Simulation summary

compound & space group & case & experiment & theory & remark & result \\
\hline
LuWO4 & P2/c & at 15 GPa & - & DFT-PBEsol & - & cell volume per atom 10.8 Å3/atom \\
trigonal Ga$_{2}$In$_{4}$Sb$_{3}$As$_{3}$ & P3m1, no. 156 & - & - & vdW-DF3-opt2 & - & E$_{f}$ -0.11 eV per atom \\
tetragonal In$_{4}$AuCuSc$_{6}$ & I4/mmm, no. 139 & - & - & DFT-PBEsol & - & cell volume per atom 20.4 Å3/atom \\
trigonal Al$_{2}$Cd$_{2}$Se$_{3}$Te$_{2}$ & P$\bar{3}$m1, no. 164 & - & - & rVV10 & - & cell volume per atom 28.5 Å3/atom \\
orthorhombic black P & - & -0.75% uniaxial strain along [100] & unstrained P (Cmce): volume = 19.03 Å³/atom (293 K, diffraction) & SCAN+rVV10 & - & cell volume per atom 19.6 Å3/atom \\
NiTe & R-3m & +1% uniaxial strain along [1-100] & - & r2SCAN-L & - & density of states within about 0.2 eV of the Fermi energy 0.700 states/eV per atom; mean Fermi speed 4.854 10⁵ m/s \\
anatase TiO2 & I41/amd & +1.5% uniaxial strain along [110], other dimensions held & unstrained TiO2 (I41/amd): band gap = 3.4 eV & GFN1-xTB (tight binding) & - & computed bandgap 1.71 eV \\
trigonal MoNbTa$_{2}$P$_{4}$ & P3m1, no. 156 & - & - & PET-MAD-S 1.6 (machine-learned potential) & - & G$_{VRH}$ 114.8 GPa; isotropic Young's modulus in the Voigt–Reuss–Hill (VRH) scheme 281.8 GPa; elastic constant C$_{11}$ 271.3 GPa; elastic constant C$_{12}$ 88.61 GPa; elastic constant C$_{13}$ 124.2 GPa; elastic constant C$_{33}$ 362.6 GPa \\
rhombohedral AlScIn$_{2}$As$_{4}$ & R3m, no. 160 & on the lattice of In2GaAlAs4 & - & DFT-HSE06 & - & computed direct band gap 1.785 eV \\
ScAlN2 & C2/m & - & - & DFT-PBEsol & - & cell volume per atom 11.5 Å3/atom \\
RbBrF2 & R-3m & -0.75% biaxial strain in the (0001) plane & - & DFT-r2SCAN & without LO-TO splitting & highest optical phonon frequency at Γ 457 cm⁻¹ \\
monoclinic InAl$_{3}$NP$_{3}$ & Cm, no. 8 & - & - & vdW-DF-cx & - & computed bandgap 0.57 eV \\
Bi2VO5 & Cmc21 & - & - & PET-OMat-S (machine-learned potential) & - & bulk modulus K 46 GPa \\
orthorhombic SnZnAuTi & Pmmm, no. 47 & - & - & SG4 & - & lowest zone-center optical phonon frequency (negative if imaginary) 55.01 cm⁻¹ \\
tetragonal Pt$_{3}$YP & P4mm, no. 99 & -3% biaxial strain in the (001) plane & - & HSEsol & - & lowest zone-center optical phonon frequency (negative if imaginary) 87.78 cm⁻¹ \\
tetragonal CuAu$_{2}$PS$_{4}$ & I$\bar{4}$, no. 82 & - & - & SCAN+rVV10 & - & effective mass of electrons 0.13 m_e \\
tetragonal IrV & - & +5.4% shear strain between [110] and [001] & - & optB88-vdW & without LO-TO splitting & highest optical phonon frequency at Γ 249 cm⁻¹ \\
β-GaS & P63/mmc & +2% uniaxial strain along [11-20] & unstrained GaS (P63/mmc): volume = 21.57 Å³/atom (diffraction) & rVV10 & - & cell volume per atom 22.5 Å3/atom \\
orthorhombic TlRb$_{2}$SbO$_{4}$ & Imm2, no. 44 & - & - & DFT-r2SCAN & - & effective mass of electrons 0.73 m_e \\
orthorhombic Ga$_{2}$RhMg$_{3}$ & Immm, no. 71 & - & - & MACE-MPA-0 (machine-learned potential) & doubtful: it relaxed to a cell whose proportions differ from the given one's by over 8% & E$_{f}$ -0.35 eV per atom \\
orthorhombic K$_{4}$IBrCl$_{2}$F$_{4}$ & Amm2, no. 38 & - & - & DFT-HSE06 & - & calculated density 2.786 g/cm^3; average nearest-neighbour interatomic distance 2.442 Å; unit-cell parameter a 5.411 Å; cell length b 5.415 Å; unit-cell parameter c 20.75 Å; average distance d$_{avg}$ from Br to the 2 nearest atoms 2.238 Å \\
Ta2Mo2GeSi & P4mm & - & - & DFT-r2SCAN & - & cell volume per atom 15.9 Å3/atom \\
rhombohedral Al$_{6}$Ni$_{2}$WNb$_{3}$ & R3m, no. 160 & - & - & DFT-PBEsol & - & cell volume per atom 14.3 Å3/atom \\
monoclinic Zn$_{2}$Ag$_{4}$CaSr$_{5}$ & C2/m, no. 12 & - & - & PET-OMat-S (machine-learned potential) & without LO-TO splitting & highest optical phonon frequency at Γ 147 cm⁻¹ \\